Simulation summary

Zn2AlNO2 (Cmc21), (100) surface, 14.2 Å film; TM; IP 5.59 eV
Zr16Zn15Cu (Fm-3m); DFT (r2SCAN); density of electronic states g(E) within roughly 0.4 eV on either side of the Fermi level 0.539 states/eV per atom
orthorhombic Al₃InLa₂Pd₄ (C222), V(Al)× (5-fold site), 30-site supercell, all Δμ = 0 relative to the elemental phases; DFT (r2SCAN) (remark: doubtful); formation energy 1.89 eV
monoclinic CuPt₂Sc₄Zn (C2/m); r2SCAN+SOC; density of electronic states g(E) within roughly 0.4 eV on either side of the Fermi level 0.556 states/eV per atom
YbCd2Sb2 (P-3m1), neutral Yb vacancy, 30-atom cell, from the pure elements; DFT (r2SCAN); formation energy 3.61 eV
monoclinic GeMo₄Si₂V (C2/c); BEEF-vdW; density of electronic states g(E) within roughly 0.4 eV on either side of the Fermi level 0.605 states/eV per atom
tetragonal Au₄Ga₃InLa₂ (P-4m2), V(Au)× (site 3 of 3), 30-site supercell, all Δμ = 0 relative to the elemental phases; PET-MAD-S 1.6 (machine-learned potential); formation energy 1.17 eV
trigonal ordered HgS₀.₅Se₀.₅ (P3m1), S(Se)×, 36-site supercell, all Δμ = 0 relative to the elemental phases; PET-OMat-S (machine-learned potential); formation energy 0.13 eV
Hf2Nb2S5Te3 (Pm); MGGAC; density of electronic states g(E) within roughly 0.4 eV on either side of the Fermi level 0.474 states/eV per atom
(100) orthorhombic Ag₂Se₃Si surface (Cmc2₁), 12.0 Å slab; hybrid DFT (HSE06); electron affinity χ 3.86 eV
Zr4AuGe (P4/mcc); PET-OMat-S (machine-learned potential) (remark: without LO-TO splitting); ω_max(Γ) 224 1/cm
monoclinic Al₃GaIn₄N₈ (Pm), V(In)× (site 3 of 4), 32-site supercell, all Δμ = 0 relative to the elemental phases; DFT (r2SCAN); formation energy 6.04 eV
orthorhombic SeZn (Pmmn); DFT (r2SCAN); volume 24.6 Å³/atom; vs lab value: SeZn (F-43m): volume = 22.76 Å³/atom (diffraction)
monoclinic PbSSnTe (C2/m); N12 (remark: doubtful: the cell's symmetry or starting geometry may have kept it from a lower structure); calculated band gap 0.19 eV
LaPt4Zn (F-43m), neutral La vacancy, 24-atom cell; DFT-PBEsol; density of electronic states g(E) within roughly 0.4 eV on either side of the Fermi level 0.643 states/eV per atom
monoclinic AlIn₆Sb₇ (Cm), Ge(In) (site 4 of 6), 1 in every 18 substituted; DFT (r2SCAN) (remark: doubtful); substitutional energy 1.31 eV
monoclinic Se₈Sn₃Zr (P2/m), Al(Sn) (site 1 of 2), 1 in every 9 substituted; DFT (LDA); density of electronic states g(E) within roughly 0.4 eV on either side of the Fermi level 0.405 states/eV per atom
NiAuSnSb, (11-20) film, about 10 Å thick (on the ordered crystal's own axes), with Pb for the outermost Sn; HSEsol; work function φ 4.46 eV
tetragonal CoCu₂Zr (I4/mmm), Co(Cu)×, cell size N_atoms = 36; DFT (r2SCAN); density of electronic states g(E) within roughly 0.4 eV on either side of the Fermi level 0.369 states/eV per atom
Cu3AgZn2Si2S8 (C2); DFT-PBEsol; electron effective mass m* 0.20 m0
(100) orthorhombic CuNaTe₃Zr surface (Pnma), 22.1 Å slab; HISS; calculated band gap 0.76 eV
VMo2CrN4 (P-6m2), Ti substituting for Mo, 1 in 8; hybrid DFT (HSE06); substitutional energy -2.43 eV
orthorhombic ordered InSe₀.₅S₀.₅ (Imm2), sheet, 1 monolayer; rVV10; energy of cleavage 0.31 J/m2
As₂Ge₂KNa, (11-20) film, thickness ~8 Å, Li replacing the outermost Na atoms; DFT (LDA) (remark: doubtful: the cells may differ in a second way, such as a distortion that only some of them made, so their differences needn't come from the stated change); electron affinity χ 2.34 eV
(11-20) hexagonal AgBa₂LiP₂ surface (P-6m2), 8.9 Å slab; DFT-PBEsol; electron affinity χ 2.34 eV
CsCl-type CoTi; DFT (LDA); density of electronic states g(E) within roughly 0.4 eV on either side of the Fermi level 1.361 states/eV per atom; max. atomic spin moment m_s 0.001 μ_B
Mg4Zn4S7Se (Pm), neutral Zn vacancy (site 4 of 4), 32-atom cell; hybrid DFT (HSE06); average displacement of first-nearest-neighbor atoms away from the defect site 0.208 Å; largest atomic shift in the host crystal 0.330 Å
monoclinic LaTe₃Zr (C2/m), V(Zr)×, 30-site supercell, all Δμ = 0 relative to the elemental phases; DFT-PBEsol; formation energy 2.48 eV
orthorhombic RuTa₂ (Cmcm), V(Ru)×, cell size N_atoms = 36; DFT (r2SCAN); density of electronic states g(E) within roughly 0.4 eV on either side of the Fermi level 0.663 states/eV per atom
orthorhombic ordered Cd₀.₇₅Hg₀.₂₅Te (Pmm2); hybrid DFT (HSE06); unit cell dimension a 4.648 Å; lattice constant b 9.288 Å; lattice parameter c 6.554 Å
tetragonal Ca₂Pb₂S₃Te (I4/mmm); MS0; orientationally averaged effective hole mass (harmonic average) 0.145 m0; energy of mixing ΔE_mix (reference states: CaPbTe₂ and CaPbS₂, both in space group P4/mmm) 76.38 meV/atom
hexagonal Ca₃InN₃ (P6₃/m), V(In)×, cell size N_atoms = 28; r2SCAN+D4; calculated largest energy gap near the Fermi level 0.247 eV; calculated energy gap between occupied and unoccupied states 0.000 eV